Pt2GeSi (space group Pmma), +3% biaxial strain in the (001) plane by DFT-PBE → volume 16 Å³/atom
Ga3NO3 (space group P63/m, No. 176), +0.5% biaxial strain parallel to (0001) by PET-OMAD-S (machine-learned potential) → volume 13 Å³/atom
Hf3Mo3CN5 (space group P3m1, No. 156) by rSCAN → computed band gap 0.0 eV
In2GaP3 (space group Imm2, No. 44) by DFT (LDA) (remark: without LO-TO splitting) → highest zone-center phonon frequency 372 cm-1
Hf9Re4Fe (space group P63/mmc, No. 194) by DFT-PBE → lattice constant a 8.553 Å, lattice constant c 8.474 Å
Cr (space group Im-3m) by DFT-PBE → volume 12 Å³/atom; vs measured: volume 11.99 Å³/atom (diffraction)
fluorite-type PtIn2, -2% biaxial strain parallel to (001) by DFT-r2SCAN → lowest optical phonon at the zone centre (negative if imaginary) 129.2 cm⁻¹
IrNiSi2 (space group Pmc21, No. 26) by DFT (LDA) → density of states within about 0.2 eV of the Fermi level 0.341 states/eV per atom
ZrWTe8 (space group P422, No. 89), +2% biaxial strain parallel to (110) by DFT-PBEsol → lattice constant a 6.516 Å, lattice constant c 7.019 Å, density 7.224 g/cm³, mean distance to the nearest neighbour 2.848 Å, shortest distance from Zr to its first shell of neighbours 2.959 Å, longest distance from Zr to its first shell of neighbours 2.965 Å
ordered Mg2Sn0.5Si0.5O4 (space group P3m1, No. 156), ε = +1.5% along [0001], all other strain components zero by HSE06@PBE → computed band gap 4.6 eV
B2 NiAl (space group Pm-3m) by PET-OMAD-S (machine-learned potential) → shear modulus (Hill average) 61.23 GPa, Young's modulus (Hill average) 162.4 GPa, elastic constant C11 187.2 GPa, elastic constant C12 139.9 GPa, elastic constant C44 113.2 GPa, Poisson's ratio (Hill average) 0.326; vs measured: shear modulus 70 GPa (single crystal, aggregate average of measured single-crystal constants), Young's modulus 206 GPa (B2), C11 199 GPa, C12 137 GPa, C44 116.8 GPa (single crystal), Poisson's ratio 0.307
Sr4RhTaO8 (space group C2/m, No. 12), +6.75% [100]/[010] shear strain by r2SCANh → computed smallest direct gap 2.382 eV
CaMg2Sb2 (space group P-3m1, No. 164), -1.5% biaxial strain parallel to (0001) by DFT-PBEsol → static dielectric constant 16
Si3As3N (space group P63/m, No. 176), -1.5% biaxial strain parallel to (0001) by DFT-PBEsol → energy relative to the unstrained cell 2.829 meV/atom, mean in-plane stress, positive in tension -1.440 GPa
lithium sodium sulfate (NaLiSO4) (space group P63, No. 173) by DFT-PBE → lowest optical phonon at the zone centre (negative if imaginary) -88.08 cm⁻¹, mean electronic relative permittivity 2.187, long-wavelength refractive index (mean over directions) 1.479, birefringence (extraordinary less ordinary index) 0.001; vs measured: NaLiSO4 (trigonal 3m, P31c): refractive index 1.495 (along c)
Sc2GaAl3N6 (space group Cm, No. 8) by DFT-PBEsol → hole mass (harmonic mean over directions) 0.545 m_e
MgZnSe2 (space group P3m1), +0.75% uniaxial strain along [0001] by DFT-PBEsol → volume 24 Å³/atom
TiGe (space group F-43m) by SevenNet-l3i5 (machine-learned potential) (remark: doubtful: the cell is unstable against strain in DFT) → elastic constant C11 38.60 GPa, elastic constant C12 35.58 GPa, elastic constant C44 -1.07 GPa
copper (Cu) by PW91 → density of states within about 0.2 eV of the Fermi level 0.288 states/eV per atom, mean Fermi velocity 11.12 10⁵ m/s
Sc2YInO6 (space group R3, No. 146), +1.5% biaxial strain parallel to (0001) by DFT (LDA) → computed band gap 3.5 eV
Ba2ScTaO6 (space group P4/mmm, No. 123), under uniaxial strain of +1% in the [100] direction by DFT-PBEsol → lattice constant c 8.259 Å, density 7.132 g/cm³, mean distance to the nearest neighbour 2.163 Å, shortest distance from Sc to its first shell of neighbours 2.038 Å, longest distance from Sc to its first shell of neighbours 2.183 Å, mean transverse strain -0.218 %
Rb2NaAgTi2O6 (space group C2) by DFT-PBEsol (remark: doubtful) → hole mass (harmonic mean over directions) 4.061 m_e
NiCuAl4 (space group P4/mmm, No. 123) by vdW-DF-cx (remark: doubtful: the k-mesh, or the interpolation on it, may be too coarse) → density of states within about 0.2 eV of the Fermi level 0.335 states/eV per atom
NaSbTe2 (space group R-3m), +1.2% uniaxial strain along [0001] by PBE+D3(BJ) (remark: doubtful; without LO-TO splitting) → highest zone-center phonon frequency 235 cm-1